Computed values

| Compound | Space group | Case | Functional | Volume [Å³ per atom] | experimental value |
|---|---|---|---|---|---|
| HgNaSbS₄ | I4̄ | - | HSE12s | 29.9 | - |
| CdPb₄STe₄ | R3̄m | at 2 GPa | r2SCAN meta-GGA | 30.5 | - |
| WScF₆ | Fm3̄m | - | OFR2 | 16.5 | - |
| copper(II) stannate (CuSnO₃) | Pnma | - | HSE06 hybrid DFT | 11.0 | - |
| periclase (magnesia) | - | +2% uniaxial strain along [001] | DFT (PBEsol) | 9.5 | unstrained MgO (Fm-3m): volume 9.34 Å³/atom (diffraction) |
| GaIn₄Sb₅ | I4̄ | - | r2SCAN meta-GGA | 33.8 | - |
| Ti₃C₂Ge MAX phase | - | -1.6% biaxial strain in the (0001) plane | SevenNet-l3i5 (machine-learned potential) | 12.1 | - |
| PdNi2InSb | P3m1 | at 2.5 GPa | MACE-MPA-0 (machine-learned potential) | 16.5 | - |
| Ni₂LaCaSi₄ | Amm2 | at 6 GPa | optB88-vdW | 16.9 | - |
| BaSrAu4 | Immm | - | r²SCAN+rVV10 | 26.3 | - |
| NiZr₂Si₂ | Immm | - | HSE06 hybrid DFT | 15.9 | - |
| aluminium phosphide (AlP) | P4₂/mnm | - | r2SCAN meta-GGA | 21.5 | - |